{"compound": "SrV2TeO8", "space_group": "No. 12", "method": "DFT-r2SCAN", "volume [Å³ per atom]": 15.6, "experiment": "SrV2TeO8 (P-1): volume = 14.86 Å³/atom (293 K, diffraction)"}
{"compound": "Ti2Mn2IrPtAl2", "space_group": "No. 115", "method": "DFT-r2SCAN", "shear modulus [GPa]": 94.2, "Young's modulus [GPa]": 240, "Poisson ratio": 0.28, "density [g/cm³]": 9.55, "hydrostatic bulk modulus [GPa]": 178, "universal anisotropy index": 0.85}
{"compound": "β-potassium sulphate", "method": "DFT-r2SCAN", "field gradient Vzz (S) [×10²¹ V/m²]": -0.47, "field gradient's asymmetry (S)": 0.47, "quadrupole coupling size (S) [MHz]": 0.786, "highest NQR line (S) [MHz]": 0.407, "experiment": "field gradient asymmetry = 0.42 (for S, by solid-state NMR), quadrupole coupling = 0.959 MHz (for S, for ³³S, by solid-state NMR)"}
{"compound": "RbBaGaF6", "space_group": "P-31c", "method": "DFT-r2SCAN", "hole mass (in the ab plane) [m_e]": 12, "hole mass (along c) [m_e]": 3.6}
{"compound": "Hf5ZnIn4", "space_group": "P4/mmm", "method": "DFT-r2SCAN", "reflectance (450 nm) [%]": 45, "reflectance (550 nm) [%]": 48, "reflectance (633 nm) [%]": 48, "reflectance (650 nm) [%]": 47}
{"compound": "Y2Rh5AgGe2", "space_group": "No. 127", "method": "DFT-r2SCAN", "unscreened plasma energy of free electrons [eV]": 3.49, "least unscreened plasma energy over polarisations [eV]": 2.85, "lowest plasmon [eV]": 12.49, "plasmonic quality −ε1/ε2 at 633 nm": 0.17, "sunlight absorbed by an opaque piece [%]": 43, "daylight through a 10 nm film [%]": 24}
{"compound": "CsBiFeCl6", "space_group": "No. 5", "method": "DFT-HSE06", "sizes of the largest moments within atomic spheres (Fe) [μB]": 3.63}
{"compound": "Ni3TiSn2(PO4)6", "space_group": "No. 146", "method": "DFT-HSE06", "sizes of the largest moments within atomic spheres (Ni) [μB]": 1.73}
{"compound": "La5Al4", "space_group": "No. 12", "method": "DFT-r2SCAN", "elastic constant (C46) [GPa]": 0.2}
{"compound": "LaRhGe3", "space_group": "I4mm", "method": "DFT-r2SCAN", "unscreened plasma energy of free electrons [eV]": 4.05, "least unscreened plasma energy over polarisations [eV]": 3.99, "lowest plasmon [eV]": 15.64, "sunlight absorbed by an opaque piece [%]": 44, "daylight through a 10 nm film [%]": 21, "width of hyperbolic range [eV]": 0.00}
{"compound": "TiV3N4", "space_group": "No. 221", "method": "DFT-r2SCAN", "states at the Fermi level per eV per atom of its element (Ti 3d)": 0.15, "states at the Fermi level per eV per atom of its element (V 3d)": 1.05, "states at the Fermi level per eV per atom of its element (N 2p)": 0.14}
{"compound": "Ba3Sb4O", "space_group": "No. 14", "method": "r²SCAN+rVV10", "field gradient Vzz (O) [×10²¹ V/m²]": 0.75, "field gradient's asymmetry (O)": 0.13, "quadrupole coupling size (O) [MHz]": 0.466, "highest NQR line (O) [MHz]": 0.139}
{"compound": "CrOF", "space_group": "No. 14", "method": "r²SCAN+U shifted to the HSE06 gap", "refractive index at 589 nm (along b)": 1.98, "refractive index at 589 nm (at 28° from a)": 1.99, "refractive index at 589 nm (at 27° from c)": 2.02}
{"compound": "Sr3GaO", "space_group": "Pm-3m", "method": "r²SCAN+rVV10", "plasma frequency [eV]": 2.13, "rms Fermi velocity [×10⁵ m/s]": 3.29, "resistivity times mean free path [×10⁻¹⁶ Ω m²]": 42.5}
{"compound": "LaInPO", "space_group": "No. 166", "method": "DFT-r2SCAN", "mean Bader basin volume (La) [Å³]": 19.9, "mean Bader basin volume (In) [Å³]": 24.7, "mean Bader basin volume (P) [Å³]": 28.4, "mean Bader basin volume (O) [Å³]": 15.2}
{"compound": "GaAlVF6", "space_group": "No. 149", "method": "r²SCAN+U", "Curie Weiss temperature [K]": -1.4}